compound & space group & case & experimental value & method & remark & result \\
\hline
SnSb3 & R-3m & (0001) surface, 11.0 Å film & - & HSE06 & - & calculated band gap 0.00 eV \\
Al7N2As5 & Cm & Si substituting for Al (site 4 of 4), 1 in 14 & - & PET-OMat-S (machine-learned potential) & - & substitution energy 0.77 eV \\
ZrTaRu & I4mm & (110) surface, t_film = 11.3 Å & - & OFR2 & - & work function 4.00 eV \\
Pb2AlTaO6 & R-3 & neutral Al vacancy, 40-atom cell, from the pure elements & - & BLYP & doubtful: it includes the strain energy of another functional's geometry & formation energy 12.16 eV \\
NbMo₆ & R3̄ & V_Nb (q = 0), 35-atom supercell & - & r2SCAN & - & mean outward shift of the defect site's first shell of neighbours -0.037 Å; largest shift of a host atom 0.108 Å \\
B2 WMo & Pm-3m & neutral W vacancy, 32-atom cell & - & r2SCAN & - & mean outward shift of the defect site's first shell of neighbours -0.015 Å; largest shift of a host atom 0.029 Å \\
RbHS & Cmcm & (100) surface, t_film = 7.3 Å & - & HSE06 & - & calculated smallest direct gap 3.825 eV \\
CoNiZnGe & F4̄3m & (110) surface, t_film = 8.1 Å & - & r2SCAN & - & mean distance to the nearest neighbour 2.438 Å; distance between the film's outermost nuclei 6.474 Å; shortest distance between two atoms 2.393 Å \\
ordered Sn₀.₅Ge₀.₅S & P2₁/c & - & - & r2SCAN+rVV10 & - & lattice constant a 7.546 Å; lattice constant b 4.453 Å; lattice constant c 10.88 Å; density 4.644 g/cm³; mean distance to the nearest neighbour 2.477 Å; β of the conventional cell 90.95 ° \\
Pd₃Se & I4̄ & - & - & r2SCAN & - & density of states within about 0.4 eV of the Fermi level 0.455 states/eV per atom \\
wolframite-type NiMoO₄ & P2/c & Te_Mo, 1 of 4 replaced & undoped NiMoO4 (P2/c): band gap 1.7 eV (polycrystal, 295 K, optical reflectance edge) & HSE06 & not the ground state & calculated widest gap near the Fermi level 2.805 eV; calculated gap between filled and empty levels 2.805 eV; net spin moment of the cell 8 μB; largest spin moment on one atom 1.741 μB \\
Ca₂Ni & Pnma & (010) surface, t_film = 9.9 Å & - & LDA & - & work function 3.14 eV \\